Calculated properties

RbNiCl3 (P63/mmc), -3% biaxial strain in the (0001) plane, other dimensions held
functional: DFT (PBEsol)
largest single-site spin moment (m_max): 1.404 Bohr magnetons
energy relative to the unstrained structure: 8.246 meV per atom
average in-plane normal stress (+ tensile, − compressive): -1.840 GPa
experimental value: unstrained RbNiCl3 (P63/mmc): ordered moment = 1.2 μB (for Ni, neutron diffraction)

Ba2CrSi3 (Pnma)
functional: DFT (PBE)
largest single-site spin moment (m_max): 3.060 Bohr magnetons

CrFeCo4Ge2 (R-3m), under biaxial strain of -2% in the (0001) plane
functional: DFT (PBEsol)
largest single-site spin moment (m_max): 2.790 Bohr magnetons
average in-plane normal stress (+ tensile, − compressive): -9.672 GPa

Cs2RuCl6 (Fm-3m), ε = +1.5% along [001], all other strain components zero
functional: DFT (PBEsol)
largest single-site spin moment (m_max): 1.375 Bohr magnetons
energy relative to the unstrained structure: -0.041 meV per atom
uniaxial tensile stress (negative in compression): 0.282 GPa

Cr5BSi3 (P6_3/mcm)
functional: DFT (PBE)
largest single-site spin moment (m_max): 0.750 Bohr magnetons

H4FeO2Cl2 (C2/m)
functional: PBE+U
largest single-site spin moment (m_max): 3.397 Bohr magnetons

Sr3MnSi5O14 (P321)
functional: PBE+U
largest single-site spin moment (m_max): 4.630 Bohr magnetons

Fe2Co4InSb (R-3m), under +2.25% shear between [11-20] and [1-100]
functional: DFT (PBE)
largest single-site spin moment (m_max): 2.938 Bohr magnetons
energy relative to the unstrained structure: 1.413 meV per atom
τ_shear: 1.465 GPa

RbCo2Ta3O10 (P4/mmm)
functional: PBE+U
largest single-site spin moment (m_max): 2.740 Bohr magnetons

Cs2AgTiF6 (Fm-3m), on the lattice of Rb2AgTiF6
functional: DFT (PBEsol)
largest single-site spin moment (m_max): 0.884 Bohr magnetons

Li2Ti2CrO7 (P2_1/m)
functional: PBE+U
largest single-site spin moment (m_max): 2.050 Bohr magnetons

MnFe2Si (Fm-3m)
functional: DFT (PBEsol)
largest single-site spin moment (m_max): 2.430 Bohr magnetons

MnGeO4 (Cmmm)
functional: DFT (PBE)
remark: not the ground state
largest single-site spin moment (m_max): 2.418 Bohr magnetons

VNbO4 (P-4m2), on the lattice of LuNbO4
functional: SCAN
largest single-site spin moment (m_max): 1.847 Bohr magnetons

VFeCl6, atomically thin sheet
functional: DFT (PBEsol)
largest single-site spin moment (m_max): 3.666 Bohr magnetons

Cs2MnS2 (Ibam)
functional: DFT (PBE)
largest single-site spin moment (m_max): 4.084 Bohr magnetons

MnGaSe2I (P2/m)
functional: PBE+U
largest single-site spin moment (m_max): 4.510 Bohr magnetons

CoCrS2Br2, atomically thin sheet, under an in-plane biaxial strain of +1.6%
functional: DFT (PBEsol)
largest single-site spin moment (m_max): 2.772 Bohr magnetons
energy relative to the unstrained structure: 4.513 meV per atom
mean in-plane 2D stress (positive = tensile): 1.766 N/m

Ti3VO8 (Cmmm), initial space group Cmmm, variant 1
functional: hybrid DFT (HSE06)
largest single-site spin moment (m_max): 0.790 Bohr magnetons

BaMn2Ga2O6 (I-42m)
functional: PBE+U
largest single-site spin moment (m_max): 4.590 Bohr magnetons

Ta5Co4P4 (I4/m)
functional: DFT (PBE)
largest single-site spin moment (m_max): 0.000 Bohr magnetons

CdMnSiO5 (C2/c)
functional: DFT (r2SCAN)
largest single-site spin moment (m_max): 2.890 Bohr magnetons

KVF6 (P4_2/mcm)
functional: PBE+U
largest single-site spin moment (m_max): 0.000 Bohr magnetons

NbTi2SnO8 (Imm2)
functional: WC
largest single-site spin moment (m_max): 0.000 Bohr magnetons

Cr4Nb2Si5 (Ibam)
functional: DFT (PBE)
largest single-site spin moment (m_max): 0.310 Bohr magnetons

Sr8Rh2Co3 (P4mm)
functional: DFT (PBE)
largest single-site spin moment (m_max): 1.360 Bohr magnetons

SrMnSbF (P4/nmm), +3% uniaxial strain along [001]
functional: TPSS
largest single-site spin moment (m_max): 3.641 Bohr magnetons

InFe3O6 (R3), +2% (0001) biaxial strain, out-of-plane dimension fixed
functional: DFT (PBEsol)
largest single-site spin moment (m_max): 3.795 Bohr magnetons
average in-plane normal stress (+ tensile, − compressive): 8.591 GPa

CdMnTe2 (Cm), ε = +3% along [100], all other strain components zero
functional: DFT (PBE)
largest single-site spin moment (m_max): 4.690 Bohr magnetons
energy relative to the unstrained structure: 5.483 meV per atom
uniaxial tensile stress (negative in compression): 1.690 GPa

K4NiCo2O6 (C2/m)
functional: PBE+U
largest single-site spin moment (m_max): 1.820 Bohr magnetons

CdMn3Se4 (P3m1), under biaxial strain of +2.4% in the (0001) plane
functional: DFT (r2SCAN)
largest single-site spin moment (m_max): 4.498 Bohr magnetons

La2YCr3O9 (P63cm)
functional: PBE+U
largest single-site spin moment (m_max): 2.940 Bohr magnetons